Calculated properties

At the DFT-r2SCAN level, Ni3 Pt1 Si4 Ta4 in P4̄3m shows a heat of formation of -0.36 eV per atom.
According to DFT-PBEsol, Pd substituting for Pt (site 1 of 2) in Pt4Cu3 in R3 (1 in 16) has a substitutional energy of 0.04 eV.
According to DFT-r2SCAN, a neutral Pt-on-Pd antisite defect (Pt_Pd) in Pd1 Pt1 Si1 in P4/nmm (24-atom supercell, referenced to the pure elements) has an energy of formation of 0.15 eV.
According to optB88-vdW, Mo6 Ta1 in R3̄ has an electronic DOS in a window of about ±0.4 eV centered on the Fermi energy of 0.572 states/eV per atom.
According to DFT-r2SCAN, a neutral missing Mo atom (Va_Mo) in Mo1 V2 in Fd3̄m (24 atoms per supercell) has a mean outward displacement of first-shell atoms from the defect site of -0.021 Å and a largest displacement of a host atom of 0.077 Å.
At the DFT (LDA) level, the (100) face of Ga2 In3 P5 in I4̄m2 (6.0 Å thick film) shows an electron affinity χ of 4.97 eV.
At the DFT-HSE06 level, Ag at the Zn position (Ag_Zn) in a sheet of P1 S3 Zn1 (sublattice concentration 1/6) shows a WF of 6.26 eV.
In the lab, bulk NbSi2 (P6222) shows a band gap of 0 eV (a metal, no gap). According to r2SCAN+rVV10, the (0001) face of C40 NbSi₂ in P6₂22 (13.1 Å thick film) has a theoretical band-gap energy of 0.00 eV.
At the DFT-HSE06 level, neutral Li in an interstitial position (Liᵢ) in Ga2 Hg1 S2 Se2 in C2 (35 atoms per supercell) shows a theoretical maximum gap around the Fermi energy of 2.121 eV and a theoretical energy gap between occupied and unoccupied states of 0.000 eV.
According to mBJ, H4 Lu3 O4 Sc1 Se4 in Cm has an average electron effective mass of 1.88 m₀.
According to PET-OMat-S (machine-learned potential), Ag1 Ba4 In1 in P4/mmm (remark: without LO-TO splitting) has a highest optical phonon frequency at Γ of 90 1/cm.
According to SG4, the (101̄0) face of Ag2 Au1 Ga1 La4 in R3̄m (4.6 Å thick film) has a WF of 2.69 eV.
At the DFT-r2SCAN level, the (100) face of Au2 Se4 Si1 Sr1 in I222 (6.6 Å thick film) shows an E_surf of 0.34 J/m2.
According to HSE06+D3, Au1 Ga1 S2 in Ibam has a volumetric mass density of 6.192 g/cm^3, a mean nearest-neighbor separation of 2.307 Å, a lattice parameter a of 6.455 Å, a cell length b of 8.980 Å, a cell parameter along the c axis of 6.122 Å and an avg. distance from Ga to its 4 NNs of 2.302 Å.
According to DFT-r2SCAN, the (010) surface of Ba2AuCu in Amm2 (9.1 Å film) has a WF of 2.67 eV.
At the DFT-r2SCAN level, the (001) face of Mo1 O6 Ta2 in P4₂/mnm (8.5 Å thick film) shows an E_surf of 2.38 J/m2.
At the PET-MAD-S 1.6+D3(BJ) (machine-learned potential) level, Se1 Te3 Zn4 in R3̄m shows a V/N of 26.2 Å3/atom.
According to DFT-PBEsol, Cr substituting for W (site 1 of 2) in TiW4Si10 in I4/mmm (25% Cr) has an electronic DOS in a window of about ±0.4 eV centered on the Fermi energy of 0.221 states/eV per atom.
According to DFT-HSE06, As at the S position (As_S) (site 4 of 5) in Mg1 S5 Te3 Zn7 in Cm (sublattice concentration 1/10) has a theoretical maximum gap around the Fermi energy of 1.752 eV and a theoretical energy gap between occupied and unoccupied states of 0.000 eV.
According to DFT-HSE06, a sheet of Pt1 S2 in Pbca (2 monolayers) has an electron affinity χ of 3.47 eV.
According to HSEsol, As4 Cd1 Ge1 Si1 Zn1 in I4̄ has a V/N of 22.7 Å3/atom.
According to PET-MAD-S 1.6 (machine-learned potential), Ge1 La3 Rh1 Sn1 Zn3 in P6̄ has a heat of formation of -0.71 eV per atom.
According to DFT-r2SCAN, Ga3 Mg3 Pd2 Rh1 in P6̄2m has an electronic DOS in a window of about ±0.4 eV centered on the Fermi energy of 0.361 states/eV per atom.
At the PET-OMat-S+D3(BJ) (machine-learned potential) level, Cs2 Li1 Na1 Se1 Te1 in I2₁2₁2₁ shows a heat of formation of -1.11 eV per atom.
At the r2SCAN+rVV10 level, a neutral H interstitial in CsRbIn2O2 in Cm (36-atom cell, from the pure elements) (remark: doubtful: it includes the strain energy of another functional's geometry) shows an energy of formation of 0.63 eV.
At the DFT-PBEsol level, the (100) face of Bi1 Cu1 F2 S1 in Cmcm (3.8 Å thick film) shows an electron affinity χ of 3.51 eV.
According to DFT-HSE06, the (110) surface of TaRhAl2 in P4/mmm (4.1 Å film) (remark: doubtful) has an electronic DOS in a window of about ±0.2 eV centered on the Fermi energy of 0.536 states/eV per atom.
At the DFT-PBEsol level, Mn3 N1 Pt1 in P4̄m2 shows an electronic DOS in a window of about ±0.4 eV centered on the Fermi energy of 0.814 states/eV per atom and a maximum site-projected spin moment of 2.568 Bohr magnetons.
At the DFT-r2SCAN level, N substituting for Te (site 2 of 2) in mitrofanovite Pt3Te4 in R-3m (1 in 16) shows an electronic DOS in a window of about ±0.4 eV centered on the Fermi energy of 0.337 states/eV per atom.
According to PET-OMat-S (machine-learned potential), S at the As position (S_As) (site 2 of 2) in As2 In7 Sb5 in P1 (sublattice concentration 1/4) has a substitutional energy of -0.32 eV.
According to SCAN, As1 F10 Ge2 Sb1 in P1 (remark: doubtful: it includes the strain energy of another functional's geometry) has a heat of formation of -2.26 eV per atom.
According to DFT-PBEsol, a (11-20) film of Y3C (about 7 Å thick, with Lu for the outermost Y) has an electronic DOS in a window of about ±0.2 eV centered on the Fermi energy of 0.941 states/eV per atom.